Computed values

LaPd5 (P6/mmm)
functional: PW91
volume: 18.8 Å³ per atom
expt.: volume = 17.97 Å³/atom (diffraction)

Hf2LuO8Ta (I-4)
functional: GGA-PBEsol
volume: 11.2 Å³ per atom

rocksalt lead monotelluride
functional: r2SCAN meta-GGA
volume: 34.7 Å³ per atom
expt.: volume = 33.36 Å³/atom (120 K, diffraction)

MoNSiZr (R3m)
functional: r2SCAN meta-GGA
volume: 14.3 Å³ per atom